First-principles data

[DFT (r2SCAN)] potassium iron oxide K3FeO5 (I4/mcm, #140): net spin moment = 0.11 μ_B/atom
[DFT (r2SCAN)] Ac2Ti3O9 (Cmmm): net spin moment = 0.00 μ_B/atom
[DFT (r2SCAN)] sodium magnesium carbide Na2MgC4 (P42/nmc, #137): density ρ = 1.61 g cm⁻³, crystal binding energy relative to isolated atoms = 4.75 eV/atom
[r²SCAN+U] MnFeO4 (Pmn21): computed smallest valence-to-conduction band separation at the same k-point = 0.62 eV
[DFT (r2SCAN)] scandium iron boride ScFeB4 (Pbam, #55): enthalpy of formation = -0.64 eV/atom
[r²SCAN+U] sodium nickel aluminum oxide Na3Ni2AlO6 (C2/m, #12): highest magnetic moment on any atom = 0.99 Bohr magnetons, min(E_non-FM) − EFM = -3 meV per magnetic atom
[DFT (r2SCAN)] Ag3F8 (P-1): mean atomic volume = 15.1 Å³/atom; vs experiment: Ag3F8 (P21/c): volume 13.71 Å³/atom (diffraction)
[DFT (r2SCAN)] gadolinium magnesium osmium boride GdMgOsB6 (P2/m, #10): highest magnetic moment on any atom = 6.93 Bohr magnetons, magnetisation μ0M = 0.88 T, Fermi-level spin polarization magnitude = 16 %, min(E_non-FM) − EFM = 2 meV per magnetic atom
[r²SCAN+U] LiVOF3 (P21) (remark: the magnetic order is undecided): net spin moment = 0.17 μ_B/atom
[DFT (r2SCAN)] potassium tetrafluoroaurate (I4/mcm, #140): density ρ = 5.07 g cm⁻³, crystal binding energy relative to isolated atoms = 3.26 eV/atom; vs experiment: density 5.07 g/cm³ (KBrF4 type, powder, X-ray density)
[r²SCAN+rVV10] barium strontium chloride Ba2SrCl6 (P-62m, #189): enthalpy of formation = -3.00 eV/atom
[DFT (r2SCAN)] Ba-Ru-Sn compound BaRuSn4 (I4/mcm, #140): enthalpy of formation = -0.33 eV/atom